DFT results

LaAgO2 [R-3m], +2% uniaxial strain along [0001]
functional: GGA-PBEsol
lowest zone-center optical phonon frequency (negative if imaginary): 86.53 cm^-1

hexagonal CdSe
functional: LAK
modulus of rigidity (Hill average): 14.73 GPa
Hill Young's modulus E_H: 40.15 GPa
elastic stiffness constant C11: 73.18 GPa
elastic stiffness constant C12: 41.65 GPa
elastic stiffness constant C13: 37.84 GPa
observed: shear modulus 15 GPa (polycrystal, 298 K), Young's modulus 50 GPa, C11 74 GPa (hexagonal, class 6mm), C12 45.16 GPa (hexagonal, single crystal, 298 K), C13 39.3 GPa (single crystal, 298 K)

PbSnHfTiO₆ [F4̄3m]
functional: MACE-MPA-0 (machine-learned potential)
E_f: -2.52 eV per atom

Mg₄Ir₁₀CoNiB₄ [P4/m], under biaxial strain of -2.4% in the (001) plane
functional: GGA-PBEsol
volume per atom: 12.1 A^3/atom

Ni [Fm-3m]
functional: GGA-PBE
density of states within about 0.2 eV of the Fermi energy: 1.677 states/eV per atom
Fermi velocity averaged over the Fermi surface: 2.866 10⁵ m/s
near-E_F spin polarization: -79.58 %
maximum spin magnetic moment on a single atom: 0.673 Bohr magnetons
observed: ordered moment 0.6 μB (fcc, for Ni, 0 K, neutron diffraction)

2H-WSe₂
functional: LDA
volume per atom: 19.5 A^3/atom
observed: volume 20.15 Å³/atom (diffraction)

zinc-blende ZrC [F-43m]
functional: GGA-PBE
theoretical lowest direct bandgap: 0.565 eV

ScTlS₂ [P6₃/mmc], under biaxial strain of +2% in the (101̄0) plane
functional: PET-OMAD-S (machine-learned potential)
energy difference ΔE with respect to the unstrained lattice: 5.940 meV/atom
mean in-plane normal stress in the tension-positive convention: 2.079 GPa

Cs₃CoBr₅ [I4/mcm], spin-paired calculation
functional: GGA-PBE
E − E(FM start): 1737 meV per Co atom

Mg2CdCu3O6 [P3m1]
functional: optB88-vdW
net magnetic moment μ: 0.10 μ_B/atom

NbMoRu₂ [P4/mmm], under biaxial strain of -0.75% in the (100) plane
functional: PET-OMAD-S (machine-learned potential)
lowest zone-center optical phonon frequency (negative if imaginary): 99.44 cm^-1

Ba₂TiMoO₆ [P4/mmm], [110] axis strained uniaxially by -3.6%
functional: GGA-PBEsol
a: 3.938 angstrom
lattice parameter c: 8.140 angstrom
mass density: 6.774 g/cc
average nearest-neighbor distance: 2.129 angstrom
shortest bond length from Ti to its first coordination sphere: 1.969 angstrom
longest Ti–X distance (X = first-shell neighbor): 2.017 angstrom

TiNb2N3 [P-3m1]
functional: MACE-MPA-0 (machine-learned potential)
elastic stiffness constant C44: 172.8 GPa
Poisson's ratio (Hill): 0.333
v_L (polycrystal): 7.846 km s⁻¹
transverse sound velocity v_t of the polycrystalline aggregate: 3.930 km s⁻¹
Debye characteristic temperature from elastic data: 600.4 K

Li4InVO6 [Cm], +0.5% biaxial strain in the (001) plane
functional: GGA-PBE
energy difference ΔE with respect to the unstrained lattice: 0.162 meV/atom
mean in-plane normal stress in the tension-positive convention: 0.420 GPa

GaTa [Cmmm], +1.5% uniaxial strain along [010]
functional: GGA-PBE
density of states within about 0.2 eV of the Fermi energy: 0.429 states/eV per atom
Fermi velocity averaged over the Fermi surface: 5.369 10⁵ m/s
energy difference ΔE with respect to the unstrained lattice: 1.427 meV/atom
uniaxial stress (tension positive): 2.246 GPa

Li12Mn4SO11 [Amm2]
functional: PET-OMat-S (machine-learned potential)
remark: not the ground state
volume per atom: 11.1 A^3/atom